DFT results

Ga4Ba3Ge2H4 [P3m1] by r2SCAN -> cell volume per atom 19.9 Å³ per atom
Sr2FeO4 [I4/mmm] by r²SCAN+U (remark: the magnetic order is undecided) -> site magnetic moment (max.) 3.48 Bohr magnetons, saturation magnetic polarisation Js 0.50 T, absolute value of the spin polarization at EF 100 %, ferromagnetic stabilization energy relative to the lowest competing magnetic order 3 meV per magnetic atom [experiment: ordered moment = 3.5 μB (for Fe, the largest in a cycloid that falls to 1.9 μB, at 1.8 K, by neutron diffraction, on a powder)]
VMnO4 [Pc] by r²SCAN+U -> formation energy per atom -2.17 eV/atom
KClO4 [P-4] by PBE -> cell volume per atom 17.0 Å³ per atom [experiment: KClO4 (Pnma): volume = 14.80 Å³/atom (120 K, diffraction)]
VUF6 [Fm-3m] by r²SCANh -> cell volume per atom 19.1 Å³ per atom
K2BeS2O8 [C2] by HSE06 -> theoretical minimum direct energy gap 7.40 eV, D_calc 2.42 g/cm^3, E_compound − E_competing phases 0 meV atom⁻¹
NiAgF3 [R-3] by r2SCAN -> formation energy per atom -1.79 eV/atom
K2CoMnF6 [Fm-3m] by HSE06 -> theoretical minimum direct energy gap 4.84 eV
Mn4Fe2Si2B [Amm2] by r2SCAN -> theoretical electronic band gap 0.00 eV
CrVO4-type InPO4 [Cmcm] by HSE06 -> theoretical electronic band gap 4.46 eV [experiment: band gap = 3.8 eV]
quadruple perovskite Fe4Cu3YO12 [Im-3] by r²SCAN+U -> cell volume per atom 10.0 Å³ per atom [experiment: volume = 9.76 Å³/atom (300 K, diffraction)]
Mo2CsCl7 [P21/m] by r2SCAN -> site magnetic moment (max.) 1.69 Bohr magnetons, saturation magnetic polarisation Js 0.00 T
MnBr3 [P-1] by r²SCAN+rVV10 -> formation energy per atom -0.94 eV/atom
LiKO [C2/c] by HSE06 -> cell volume per atom 15.9 Å³ per atom
SnZn3Cs2P4 [P42/mcm] by PBE -> D_calc 4.47 g/cm^3, E_compound − E_competing phases 35 meV atom⁻¹, cohesive energy 2.51 eV/atom, density of states at the Fermi energy 0.03 per eV per atom
K5As2O4(N3)3 [P1] by HSE06 -> theoretical electronic band gap 5.33 eV
NiTiP [P-62m] by r2SCAN -> theoretical electronic band gap 0.00 eV
ReBaF6 [R-3m] by r2SCAN -> site magnetic moment (max.) 1.47 Bohr magnetons, saturation magnetic polarisation Js 0.29 T, ferromagnetic stabilization energy relative to the lowest competing magnetic order 0.0 meV per magnetic atom
zircon-type CrTmO4 by PBE -> bulk modulus 134 GPa
In2GdNaBr6 [C2] by r2SCAN -> magnetization M 0.70 μ_B/atom
Rb2LiCrI6 [P-3m1] by r²SCAN+rVV10 -> site magnetic moment (max.) 3.08 Bohr magnetons, saturation magnetic polarisation Js 0.00 T, ferromagnetic stabilization energy relative to the lowest competing magnetic order -5 meV per magnetic atom
WNiLaNaO6 [P21] by r2SCAN -> cell volume per atom 11.8 Å³ per atom
Mn2SrP2 [I4/mmm] by r2SCAN -> formation energy per atom -1.00 eV/atom
V3N [I-42m] by r2SCAN -> magnetization M 0.00 μ_B/atom
KLiTl2O4 [I-42m] by a search for the first decomposition (r²SCAN), in part estimated by learned potentials (remark: the crystal is unstable) -> reaction energy for O2 evolution -1.63 eV per molecule
La3O2NBr2 [P3m1] by r²SCAN+rVV10 -> G-modulus 18 GPa, elastic modulus 49 GPa
NaAs4O6Cl [P6/mmm] by r²SCAN+rVV10 -> D_calc 3.72 g/cm^3, cohesive energy 4.04 eV/atom
RbLiMgI4 [I-4] by r2SCAN -> magnetization M 0.00 μ_B/atom
Co2Sc3Si3 [Cmcm] by PBEsol+DMFT at 600 K with a fixed double counting -> magnetic-ion contribution to the states at the poorer edge of the DMFT gap (0 if there is no gap or a wide band sets it) 0.0 %
SnCeSrBaO6 [F-43m] by r2SCAN -> magnetization M 0.00 μ_B/atom
OsMg3H6 [Cc] by r2SCAN -> formation energy per atom -0.33 eV/atom
IrMn2Hf3 [P-3m1], element: H by r2SCAN -> theoretical energy gap Eg of the hydrogen-filled host 0.00 eV